Calculated properties

We ran PBE+D3 on the (001) surface of rock-salt CaSe [Fm-3m] (14.7 Å film) and found that its calculated smallest direct gap is 2.340 eV. Experimentally, bulk CaSe (NaCl type, Fm-3m) has a smallest direct gap of 4.9 eV (single crystal, 2 K, direct gap at X point). When monoclinic AlNbN₂Br₂ [Pm] is calculated with HSE06@PBE, the calculated smallest direct gap is 3.271 eV. When the (11-20) face of WZ GaAs (slab thickness = 6.0 Å) is calculated with HSE06@PBE, the calculated smallest direct gap is 1.956 eV. As measured, bulk GaAs (zincblende, F-43m) has a band gap of 1.4 eV. When the (110) face of cubic AlN [F-43m] (slab thickness = 15.5 Å) is calculated with HSE06@PBE, the calculated smallest direct gap is 4.279 eV. As measured, AlN (F-43m) has a smallest direct gap of 5.93 eV (film, spectroscopic ellipsometry). We ran HSE06@PBE on a (001) film of ZrO2 (about 14 Å thick) and found that its calculated smallest direct gap is 5.189 eV. We ran PBE0@PBE on a free-standing 2D crystal of monoclinic Hf₃Zr₂S₉Se [Cm] (1L) and found that its calculated smallest direct gap is 2.783 eV. When the (001) face of tetragonal Ge [P4₃2₁2] (H-capped slab of thickness 5.3 Å) is calculated with HSE06@PBE, the calculated smallest direct gap is 2.581 eV. We ran HSE06@PBE on a free-standing 2D crystal of monoclinic Sn₂GeZnO₄ [Pm] (2-layer-thick film) and found that its calculated smallest direct gap is 2.144 eV.